Hg2CdO2(SO4) [P-1], (001) surface | r2SCAN+rVV10 | EA (semi-local DFT): 4.62 eV | semi-local DFT ionization potential (IP): 6.48 eV
MgAsS3 [C2/m, no. 12] | hybrid DFT (HSE06) | calculated direct gap Eg^dir: 3.21 eV | calculated band gap with SOC: 3.17 eV
ZrB [R-3m, no. 166] | r2SCAN+rVV10 | average volume per atom: 13.8 A^3/atom
UCoNi [Imma] | DFT (r2SCAN) | mean formation energy of a set of vacancies: 1.47 eV
β-tin Ge [I41/amd], no spin | DFT (r2SCAN) | average volume per atom: 18.7 A^3/atom; vs measured: Ge (Fd-3m): volume = 22.64 Å³/atom (298 K, diffraction)
Cu2Se3 [C2/c, no. 15] | hybrid DFT (HSE06) | enthalpy of formation: -0.16 eV atom⁻¹
Bi2Ga4O9 [Pbam, no. 55] | DFT (PBEsol) | enthalpy of formation: -1.72 eV atom⁻¹
CaZnSe2 [Pmn21] | hybrid DFT (HSE06) | calculated electronic band gap: 2.56 eV
FeGa2Al6 [I4/mmm, no. 139] | DFT (r2SCAN) | average volume per atom: 15.4 A^3/atom
SrCd2Sb2 [P-3m1, no. 164] | r2SCAN+rVV10 | average volume per atom: 30.2 A^3/atom; vs measured: volume = 30.04 Å³/atom (diffraction)
rhombohedral BaTiO3 | hybrid DFT (HSE06) | enthalpy of formation: -3.23 eV atom⁻¹; vs measured: BaTiO3 (P4mm): formation enthalpy = -394.8 kcal/mol, or -3.424 eV/atom
AgNb8Mo3O30(O2) [P1] | DFT (r2SCAN) | enthalpy of formation: -2.32 eV atom⁻¹
Rb2Sn2Te3 [P2_1/c, no. 14] | r2SCANh | calculated direct gap Eg^dir: 2.16 eV | theoretical density: 4.52 g/cm3 | signed distance to the hull of all other phases (positive above): 38 meV atom⁻¹
NiAuBi3 [P2_1/m, no. 11] | DFT (r2SCAN) | total magnetic moment per atom: 0.00 Bohr magnetons per atom
Pd2In [Pnma, no. 62] | DFT (r2SCAN) | theoretical density: 10.96 g/cm3 | signed distance to the hull of all other phases (positive above): -10 meV atom⁻¹ | cohesive energy per atom: 4.09 eV atom⁻¹ | DOS at the Fermi level: 0.40 per eV per atom
AgAlSiSe4 [I-4] | r2SCAN+rVV10 | theoretical density: 4.67 g/cm3 | signed distance to the hull of all other phases (positive above): 43 meV atom⁻¹ | cohesive energy per atom: 3.80 eV atom⁻¹
CdZrTeO6 [P312, no. 149] | a hybrid's calculation of manganese's light (HSE06 ΔSCF on r2SCAN+U's structure, scaled to measurement) | Mn²⁺ emission energy: 2.373 eV
BaCa3Ni4(SO4)8(11-1) [C2, no. 5] | r2SCAN+U | γ_surf: 0.59 J m-2
Er4Cu5P7 [I-42m] | DFT (r2SCAN) | average volume per atom: 16.4 A^3/atom
Tl2GeSe3 [P-1, no. 2] | r2SCAN+rVV10 | theoretical density: 6.86 g/cm3 | signed distance to the hull of all other phases (positive above): -2 meV atom⁻¹ | cohesive energy per atom: 3.24 eV atom⁻¹; vs measured: density = 6.81 g/cm³ (triclinic, X-ray density)
orthorhombic BaSi2 | r2SCAN, with faces that a learned potential relaxed and DFT didn't | nanoparticle formation energy ΔEf at a size of 5 nm, using slab models relaxed only with a machine-learned interatomic potential: -0.309 eV atom⁻¹
BaFe3As3 [P21/m] | DFT (r2SCAN) | theoretical density: 6.03 g/cm3 | signed distance to the hull of all other phases (positive above): 44 meV atom⁻¹ | cohesive energy per atom: 4.00 eV atom⁻¹ | DOS at the Fermi level: 0.25 per eV per atom
calcite CaCO3 [R-3c] | DFT (r2SCAN) | bulk modulus B0: 83 GPa; vs measured: bulk modulus = 74.8 GPa (calcite, isotropic polycrystalline average)
Th5Si4 [P41212], (103) surface | DFT (r2SCAN) | γ_surf: 1.31 J m-2